Simulation summary

When rhombohedral WAs6O12 (space group R-3) is calculated with r2SCAN, the average volume per atom is 15 Å^3/atom. When hexagonal IrOs4Re2 (space group P63/mmc) is calculated with r2SCAN, the formation energy per atom is -0.1 eV/atom. When orthorhombic Nb5Sr2NaO10 (space group Pmc21) is calculated with r2SCAN, the magnetic moment is 0.0 μ_B/atom. When a (010) slab of triclinic RbSbTeSe (space group P1) is calculated with r2SCAN+rVV10, the γ_surf is 0.2 J/m². When cubic V3Tl5O12 (space group Ia-3d) is calculated with r2SCAN+U, the magnetic moment is 0.0 μ_B/atom. We ran r2SCAN on a (10-11) slab of rhombohedral Mg2YLa2 (space group R-3m) and found that its work function Φ is 3.2 eV. When monoclinic Re4W3Al4NaO27 (space group P21) is calculated with r2SCAN, the bulk modulus K is 141 GPa. We ran r2SCAN on orthorhombic Li2B (space group Cmcm) and found that its energy width of the hyperbolic regime is 0.00 eV, its metric chroma (C*) is 6, its L* is 78, its redness (a*) is 3, its b* component in CIE L*a*b* color space is 5 and its smallest principal plasma frequency ħω_p is 2.68 eV. We ran r2SCAN on orthorhombic Fe2BaN2 (space group Cmmm) and found that its average volume per atom is 17 Å^3/atom. We ran r2SCAN+U on monoclinic Cu2PbO2 (space group C2/c) and found that its modulus of elasticity in shear is 20 GPa and its E-modulus is 53 GPa. When MgZn2N2 (space group Ibca) is calculated with r2SCAN, the theoretical band gap is 0.8 eV. When monoclinic SnGeSi4 (space group P2/m) is calculated with HSE06, the theoretical band gap is 0.6 eV. When Ba2OI2 (space group Ibam) is calculated with r2SCAN+rVV10, the average volume per atom is 35 Å^3/atom. We ran r2SCAN on a (100) slab of monoclinic ZnHgMg2Sb4 (space group Pc) and found that its γ_surf is 0.4 J/m². When tetragonal BiOCl (space group P4/ncc) is calculated with HSE06, the theoretical minimum direct energy gap is 4.17 eV. When BiOCl (P4/nmm) is measured, the smallest direct gap is 3.5 eV (298 K, optical absorption). When wurtzite CdS is calculated with r2SCAN, the average volume per atom is 25 Å^3/atom. As measured, it has a volume of 25.12 Å³/atom (diffraction). We ran r2SCAN on CoTiN2 (space group I-42d) and found that its density is 4.90 g/cm3, its formation energy ΔEcp relative to the most competing phases is 140 meV atom⁻¹ and its energy of cohesion is 5.60 eV/atom. We ran r2SCAN on orthorhombic Lu2Pb4O7 (space group Iba2) and found that its average volume per atom is 19 Å^3/atom. When monoclinic Tb4CO3 (space group P2/c) is calculated with r2SCAN, the TDDFT absorption depth at 30.4 nm is 14.2 nm, the TDDFT absorption depth at 58.4 nm is 17.6 nm, the TDDFT reflectance at 30.4 nm is 5.17 % and the TDDFT reflectance at 58.4 nm is 2 %. We ran r2SCAN on tetragonal Pd4Lu5La2Li (space group P4/mmm) and found that its magnetic moment is 0.0 μ_B/atom. We ran r2SCAN on a (11-26) slab of rhombohedral Ta4Hg3O12 (space group R3m) and found that its γ_surf is 0.7 J/m². When monoclinic ScY5N6 (space group C2/m) is calculated with AMSET without the carriers' screening of phonons (r2SCAN's bands fitted to HSE06's, with spin-orbit coupling), the hole mobility at 900 K (AMSET) is 11 cm²/Vs, the AMSET power factor S²σ at optimal hole doping at 900 K is 20.7 μW/(cm K²), the thermoelectric power from AMSET for 10¹⁹ holes/cm³ at 900 K is 448 μV/K, the peak p-type ZT at 900 K with an assumed lattice thermal conductivity is 0.82, the AMSET hole mobility along the second-best axis at 900 K is 11 cm²/Vs and the intrinsic hole–polar-phonon scattering rate at 900 K is 270.1 per ps. We ran r2SCAN on hexagonal OsW2N (space group P-6m2) and found that its average volume per atom is 13 Å^3/atom. We ran PBEsol on cubic WV2Ta3C (space group Fd-3m) and found that its modulus of elasticity in shear is 116 GPa and its E-modulus is 301 GPa.